GeMn8 (I4/mmm), -1.6% isotropic strain within the (001) plane; r²SCAN; density of states within about 0.2 eV of the Fermi level: 1.100 states/eV per atom; energy relative to the unstrained cell: 5.124 meV/atom; mean in-plane stress, positive in tension: -5.013 GPa
titanium (R-3m), [1-100] axis strained by +1.6%, remaining dimensions unchanged; AM05; density of states within about 0.2 eV of the Fermi level: 1.303 states/eV per atom; mean Fermi velocity: 2.659 10⁵ m/s
Al3PdRh2Zr3 (P-62m); r2SCAN-L; density of states within about 0.2 eV of the Fermi level: 0.492 states/eV per atom
LaPbRu (P4/nmm), using the LaRuGe cell parameters; r²SCAN; density of states within about 0.2 eV of the Fermi level: 0.910 states/eV per atom
Ni2Se3 (R-3), -0.5% isotropic strain within the (0001) plane; rMS-RPBEl; density of states within about 0.2 eV of the Fermi level: 0.585 states/eV per atom
CrB-type ScSi (Cmcm), +3% biaxial strain in the (100) plane; LDA; density of states within about 0.2 eV of the Fermi level: 0.621 states/eV per atom; mean Fermi velocity: 3.766 10⁵ m/s
Ti3Sn (Cmcm), -4.5% biaxial strain in the (001) plane; OFR2; density of states within about 0.2 eV of the Fermi level: 0.908 states/eV per atom; energy relative to the unstrained cell: 65.37 meV/atom; mean in-plane stress, positive in tension: -14.17 GPa
Ca3CuN2O (P4/mmm); PBEsol+U; density of states within about 0.2 eV of the Fermi level: 0.513 states/eV per atom
Se3Si2 (P-31m), using the Si2Te3 cell parameters; r2SCAN+rVV10; density of states within about 0.2 eV of the Fermi level: 0.525 states/eV per atom
MgY2 (I4/mmm); r²SCAN; density of states within about 0.2 eV of the Fermi level: 1.315 states/eV per atom; mean Fermi velocity: 2.112 10⁵ m/s
Pb2Cr3As2O2 (I-4m2), -2% biaxial strain in the (001) plane; GGA-PBEsol; density of states within about 0.2 eV of the Fermi level: 0.603 states/eV per atom; spin polarisation near the Fermi level: 40.62 %; largest spin moment on one atom: 2.650 μB; energy relative to the unstrained cell: 2.128 meV/atom; mean in-plane stress, positive in tension: -0.637 GPa
Al3Sb2Se (Immm), on the lattice of Sc3Sb2Se; SG4; density of states within about 0.2 eV of the Fermi level: 0.290 states/eV per atom
AgTa3 (Cmmm), at 8 GPa; MGGAC; density of states within about 0.2 eV of the Fermi level: 0.757 states/eV per atom; mean Fermi velocity: 4.169 10⁵ m/s
FeMnSi4 (P4/mmm); WC; density of states within about 0.2 eV of the Fermi level: 0.576 states/eV per atom; spin polarisation near the Fermi level: -24.63 %; largest spin moment on one atom: 0.293 μB
Co4FeNi (P6/mmm), using the FeCo4Pt cell parameters; rVV10; density of states within about 0.2 eV of the Fermi level: 0.918 states/eV per atom; spin polarisation near the Fermi level: -66.07 %; largest spin moment on one atom: 2.749 μB; magnetocrystalline anisotropy (positive for an easy axis): -0.046 meV/atom; magnetocrystalline anisotropy per volume (positive for an easy axis): -0.601 MJ/m³; orbital moment of the most magnetic element: 0.074 μB
Co7Ti2 (Fmmm); LDA; density of states within about 0.2 eV of the Fermi level: 1.516 states/eV per atom; spin polarisation near the Fermi level: -54.85 %; largest spin moment on one atom: 1.191 μB
Hg2SnGeSb3P (P1); WC; density of states within about 0.2 eV of the Fermi level: 0.054 states/eV per atom
TmMg3 (Pm-3m), on the lattice of TmIn3; HISS; density of states within about 0.2 eV of the Fermi level: 0.525 states/eV per atom; spin polarisation near the Fermi level: 3.09 %; largest spin moment on one atom: 1.037 μB
B4InN3P2 (R3m); TM; density of states within about 0.2 eV of the Fermi level: 0.083 states/eV per atom
Al6MnSi2 (P-62m); r²SCAN; density of states within about 0.2 eV of the Fermi level: 0.281 states/eV per atom; shear modulus (Hill average): 61.61 GPa; Young's modulus (Hill average): 154.3 GPa; elastic constant C11: 205.7 GPa; elastic constant C12: 67.91 GPa; elastic constant C13: 70.38 GPa
RuNi3SiGe (P-6m2); rSCAN; density of states within about 0.2 eV of the Fermi level: 0.609 states/eV per atom
WCrNi (Imma); optPBE-vdW; density of states within about 0.2 eV of the Fermi level: 1.179 states/eV per atom
GaMn3 (P6_3/mmc); rSCAN (remark: not the ground state); density of states within about 0.2 eV of the Fermi level: 0.870 states/eV per atom; spin polarisation near the Fermi level: -16.27 %; largest spin moment on one atom: 1.988 μB [measured: GaMn3 (I4/mmm): ordered moment = 3 μB (powder, for Mn, neutron diffraction)]
Co3CuNi4 (Cm), -3% isotropic strain within the (001) plane; HSE; density of states within about 0.2 eV of the Fermi level: 0.222 states/eV per atom; spin polarisation near the Fermi level: -10.58 %; largest spin moment on one atom: 2.174 μB